Simulation summary

Crystal	Space group	Theory	Remark	Result	measured
K2LaIrO6	Fm-3m	r²SCAN	-	D_calc 5.44 g/cc; energy relative to the most stable decomposition products 23 meV atom⁻¹; cohesion energy 4.81 eV/atom; density of states at the Fermi level 0.51 per eV per atom	-
ThGeS	I4/mmm	r²SCAN	-	D_calc 8.28 g/cc; energy relative to the most stable decomposition products -99 meV atom⁻¹; cohesion energy 5.84 eV/atom; density of states at the Fermi level 0.21 per eV per atom	ThGeS (tetragonal, P4/nmm): density 8.46 g/cm³ (powder, X-ray density)
BiCuTeBr2	P-3m1	HSEsol	-	calculated smallest valence-to-conduction band separation at the same k-point 2.19 eV; calculated fundamental gap including spin–orbit effects 1.22 eV; D_calc 6.11 g/cc; energy relative to the most stable decomposition products 37 meV atom⁻¹	-
YFe6Sn4Ge2	P6/mmm	r²SCAN	-	site magnetic moment (max.) 2.72 Bohr magnetons; saturation magnetization 0.00 T; magnitude of the spin polarization at the Fermi level 0.0 %; energy change from FM to the most stable non-FM ordering -17 meV per magnetic atom	-
Cs2PdBi2	P4/mmm	GGA-PBE	-	formation energy per atom -0.3 eV/atom	-
Na5Al4F17	Imm2	r²SCAN	-	D_calc 2.91 g/cc; cohesion energy 4.88 eV/atom	-
ussingite (Na2AlSi3O8(OH))	-	r²SCAN	-	magnetic moment per atom 0.0 μB per atom	-
ZnTe	P63/mmc	GGA-PBE	-	formation energy per atom -0.2 eV/atom	ZnTe (zincblende (B3), F-43m): formation enthalpy -120 kJ/mol (298 K)
Ba2IrVS6	P-3m1	HSE	-	calculated smallest valence-to-conduction band separation at the same k-point 0.75 eV	-
RaHfO3	Pm-3m	DD-r²SCANH with spin-orbit coupling	-	calculated energy band gap 5.9 eV	-
tetragonal Rb2KScF6	-	HSE	-	calculated energy band gap 8.8 eV	-
Tl4WO5	P21	r²SCAN	-	formation energy per atom -1.4 eV/atom	-
Na2MnO4	Cmcm	r²SCAN+U	the magnetic order is undecided	site magnetic moment (max.) 0.84 Bohr magnetons; saturation magnetization 0.12 T; energy change from FM to the most stable non-FM ordering 0.0 meV per magnetic atom	-
BaLuScO4	C2/m	GGA-PBEsol	-	D_calc 7.12 g/cc	-
Li2MgBr4	I-42m	r²SCAN+rVV10	-	formation energy per atom -1.7 eV/atom	-
CePtSn	P63mc	r²SCAN	-	site magnetic moment (max.) 0.88 Bohr magnetons; saturation magnetization 0.00 T; magnitude of the spin polarization at the Fermi level 0.0 %; energy change from FM to the most stable non-FM ordering -5 meV per magnetic atom	CePtSn (Pnma): ordered moment 0.84 μB (single crystal, for Ce, 2 K, neutron diffraction)